DFT results

Q: What does RPBE give for RbVMnO6 in Imma?
A: The calculated band gap is 0.00 eV.

Q: What does HSE06@PBE give for ZrSi3O8 in Fmm2 (+3% biaxial strain in the (100) plane)?
A: The calculated band gap is 6.15 eV.

Task: estimate the DFT-PBE result for HfZrGe2O8 in I-4 (-1% biaxial strain in the (001) plane).
Answer: calculated band gap 4.01 eV

In experiments on HgSO4 (Pmn21), the band gap is 4.13 eV (298 K, UV-Vis-NIR transmittance).
Task: estimate the DFT (r2SCAN) result for HgSO4 in F-43m.
Answer: calculated band gap 2.22 eV

Q: What does hybrid DFT (HSE06) give for Ni3CdGe4O8 in Pm (remark: not the ground state)?
A: The calculated band gap is 0.00 eV.

When Al2O3 (phase not stated) is measured, the band gap is 8.7 eV (approximate value).
Q: What does GW (G0W0 from PBE) give for Al2O3 in R3m?
A: The calculated band gap is 6.37 eV.

Q: What does DFT-PBEsol give for Sc3Ga2Al3N8 in P3m1?
A: The calculated band gap is 2.75 eV.

Q: What does DFT-PBE give for RbLaSn2O6 in I-42m?
A: The calculated band gap is 0.79 eV.